When the NiAs-type chromium antimonide (101̄0) surface (3.5 Å thin film) is calculated with PBEsol, the work function φ is 4.74 eV. When AgGaTe2 (I-42d) is calculated with r2SCAN, the a-axis lattice constant is 6.362 angstrom and the unit-cell edge length c is 12.12 angstrom. In experiments on it, a = 6.301, c = 11.96 Å (chalcopyrite, 298 K). When Fe2P-type Pt₂Ge is calculated with rSCAN, the computed band-gap energy is 0.00 eV. When InTe (P-6m2) is calculated with PET-MAD-S 1.6+D3(BJ) (machine-learned potential), the atomic volume is 35.2 Å3/atom. Measurements on InTe (Fm-3m) find a volume of 29.22 Å³/atom (diffraction). We ran PBE on the ordered Ta₀.₅Nb₀.₅As₀.₅P₀.₅ (100) surface (#44) (8.3 Å thin film) and found that its average DOS within approximately ±0.2 eV of the Fermi level is 0.646 states/eV per atom. When a C-for-N substitution in ZrMoN₂ (#187) (1-in-18 replacement) is calculated with PBE, the a-axis lattice constant is 3.012 angstrom, the unit-cell edge length c is 5.628 angstrom, the mean dopant-site bond length (CN = 7) is 2.279 angstrom and the change in average atomic volume is 0.150 %. We ran HSE03 on Mo substituting for Cr in HfZrCrN3 (P3m1) (1 in 6) and found that its total magnetization of the cell is 0.209 μ_B and its highest spin moment of any atom is 2.353 μ_B. When the Mo₃Ag₂ (100) surface (#12) (20.4 Å thin film) is calculated with PBEsol, the surface energy σ is 2.86 J m⁻². When boron phosphide (#194) is calculated with r²SCAN+rVV10, the atomic volume is 16.3 Å3/atom. In the lab, BP (F-43m) shows a volume of 11.68 Å³/atom (diffraction). When the ordered Sn₀.₂₅Si₀.₇₅ (112̄0) surface (#160) (slab thickness 8.1 Å, H-passivated) is calculated with HSE06@PBE, the computed lowest direct bandgap is 1.758 eV. When the PtNiSi₂ (100) surface (#31) (5.2 Å thin film) is calculated with LDA, the surface energy σ is 1.95 J m⁻². When the ordered Zr₀.₅Ti₀.₅O₂ (100) surface (#12) (6.1 Å thin film) is calculated with PBE (remark: doubtful: it includes the strain energy of another functional's geometry), the surface energy σ is 0.51 J m⁻². When a Hf-for-La substitution in KLaTi₂O₆ (#123) (1-in-4 replacement) is calculated with PBEsol (remark: doubtful), the total magnetization of the cell is 0.251 μ_B and the highest spin moment of any atom is 0.029 μ_B. When the Zr₂CN (110) surface (#123) (6.9 Å thin film) is calculated with PBE, the work function φ is 2.86 eV. We ran PET-OMAD-S+D3(BJ) (machine-learned potential) on ordered Al₀.₂₅Ga₀.₇₅Te₀.₅Se₀.₂₅S₀.₂₅ (#156) and found that its C44 is 11.95 GPa, its maximum phonon frequency at Γ (simulation cell) is 407.1 1/cm, its mixing enthalpy with respect to P3m1 Ga₄Te₂SeS and P3m1 Al₄Te₂SeS is 14.61 meV/atom and its Poisson's ratio from the Hill-averaged bulk and shear moduli is 0.265. We ran MS2 on the KNaTe (001) surface (#62) (18.8 Å thin film) and found that its IP is 3.66 eV. When the tetragonal silver indium selenide (110) surface (13.1 Å thin film) is calculated with HSEsol, the electron affinity is 4.60 eV. When PtPd2Ni3Si3 (Amm2) is calculated with PBEsol, the average DOS within approximately ±0.2 eV of the Fermi level is 0.244 states/eV per atom, the VRH shear modulus G is 69.81 GPa and the isotropic Young's modulus in the Voigt–Reuss–Hill (VRH) scheme is 189.4 GPa. We ran PBE on the (100) surface of SnGeO4 (Cmmm) (6.5 Å film) (remark: doubtful: it includes the strain energy of another functional's geometry) and found that its surface energy σ is 0.84 J m⁻². When a neutral Ge vacancy in Ge3N4 (I-43d) (28-atom cell) is calculated with PBE, the average nearest-neighbor outward relaxation at the defect site is 0.028 angstrom and the largest host-atom relaxation distance is 0.101 angstrom. We ran PBE0@PBE on neutral interstitial O in ordered Cd₀.₅Zn₀.₅In₂O₄ (#216) (28-atom simulation cell) (remark: doubtful) and found that its computed largest spacing between adjacent energy levels near the Fermi level is 2.726 eV. When neutral interstitial Sc in NaBa₆Sc (#187) (24-atom cell, chemical potentials of the pure elements) is calculated with PBE, the E_f is 1.31 eV. When MgCd₂O₃ (#8) is calculated with HSE06, the computed band-gap energy is 1.62 eV. We ran r2SCAN on P substituting for Se (site 3 of 3) in a sheet of Sb4Se3Te3 (1 in 6) (remark: doubtful) and found that its work function φ is 5.13 eV. We ran PBEsol on a nanosheet of ordered GaSe₀.₆₂₅Te₀.₁₂₅S₀.₂₅ and found that its computed band-gap energy is 1.75 eV. When the ordered PtGe₀.₅Si₀.₅ (100) surface (#51) (4.9 Å thin film) is calculated with PBEsol, the average DOS within approximately ±0.2 eV of the Fermi level is 0.173 states/eV per atom. We ran optB88-vdW on ordered Ga₀.₇₅Al₀.₂₅As₀.₇₅Sb₀.₂₅ (#25) and found that its computed largest spacing between adjacent energy levels near the Fermi level is 0.240 eV and its computed E_gap (HOMO-LUMO) is 0.240 eV. We ran PET-OMat-S (machine-learned potential) on TaNiAl₂ (#119) and found that its VRH shear modulus G is 49.13 GPa, its isotropic Young's modulus in the Voigt–Reuss–Hill (VRH) scheme is 132.4 GPa, its C11 is 201.9 GPa, its C12 is 153.7 GPa, its C13 is 100.1 GPa and its C33 is 202.0 GPa. When a neutral Al-site vacancy in D019 yttrium trialuminide (24-atom simulation cell, Al-rich chemical potentials) is calculated with LAK (remark: doubtful: it includes the strain energy of another functional's geometry), the E_f is 1.76 eV. We ran vdW-DF-C09 on the 4H-germanium (0001) surface (slab thickness 13.1 Å, H-passivated) (remark: doubtful: it includes the strain energy of another functional's geometry) and found that its surface formation energy with respect to the bulk and H₂ molecules is 0.331 J m⁻². We ran LDA on a B-for-C substitution in TaNbCN (#160) (1-in-7 replacement) and found that its substitutional energy is 0.17 eV. We ran LAK on a (11-20) film of AlSb (about 11 Å thick, with As for the outermost Sb) and found that its IP is 5.45 eV.